Simulation summary

Cr2HoB6 [Immm] / PBE / volume: 9 Å³ per atom
Cr3FeS6 [R-3] / r²SCAN / volume: 17 Å³ per atom
Mn2AsTe [I4/mmm] / r2SCAN+rVV10 / volume: 26 Å³ per atom
Bi2RbF7 [P-3m1] / r²SCAN / volume: 15 Å³ per atom
NbFe2HgO6 [P-1] / r2SCAN+U / volume: 17 Å³ per atom
CsPSO6 [P21/m] / r2SCAN+rVV10 / volume: 14 Å³ per atom
LiFe2VO6 [R3] / r2SCAN+U / volume: 10 Å³ per atom
GaLi3B2O6 [I-42d] / r²SCAN / volume: 8 Å³ per atom [experiment: GaLi3B2O6 (P-1): volume 9.46 Å³/atom (diffraction)]
K5Fe2P4 [I222] / r²SCAN / volume: 28 Å³ per atom
Sr3IrC3N3 [P63/m] / r²SCAN / volume: 19 Å³ per atom
GdKRb2Cl6 [Fm-3m] / r²SCAN / volume: 35 Å³ per atom
NbNa2AsO6 [Imma] / r²SCAN / volume: 12 Å³ per atom
TiGeSe3 [Pnma] / r2SCAN+D4 / volume: 24 Å³ per atom
Tl2CuNiCl6 [P4/mmm] / r²SCAN / volume: 22 Å³ per atom
Na4GeO4 [P-1] / r²SCAN / volume: 13 Å³ per atom
FeCd2SbO6 [R3] / r2SCAN+U / volume: 12 Å³ per atom
GaNiGe [F-43m] / r²SCAN / volume: 15 Å³ per atom
AlMgLiF6 [P312] / r²SCAN / volume: 10 Å³ per atom
SnSiO3(SeO4) [P1] / r2SCANh / volume: 13 Å³ per atom
CdPbF6 [R-3] / r²SCAN / volume: 16 Å³ per atom
Ba3P2Se8 [C2] / r²SCAN / volume: 30 Å³ per atom
GaCsBr3 [Fm-3m] / rev-vdW-DF2 / volume: 33 Å³ per atom
Cd4CsAs3 [R-3m] / r2SCAN+rVV10 / volume: 28 Å³ per atom [experiment: Cd4CsAs3 (P4/mmm): volume 27.29 Å³/atom (200 K, diffraction)]
BaMnCoP2 [Cmme] / r²SCAN / volume: 20 Å³ per atom